{"formula": "Sr2ZrRuO6", "sg": "I4/m, #87", "case": "+3.6% uniaxial strain along [100]", "xc": "DFT (PBEsol)", "magnetization M [Bohr magnetons per atom]": 0.2}
{"formula": "FeCoPtNi", "sg": "Pmmm, #47", "xc": "r2SCAN meta-GGA", "magnetization M [Bohr magnetons per atom]": 1.5, "expt.": "Fe0.25Co0.25Ni0.25Pt0.25 (alloy, Fm-3m): saturation moment per atom = 1.464 μB (magnetization isotherm at 50 K)"}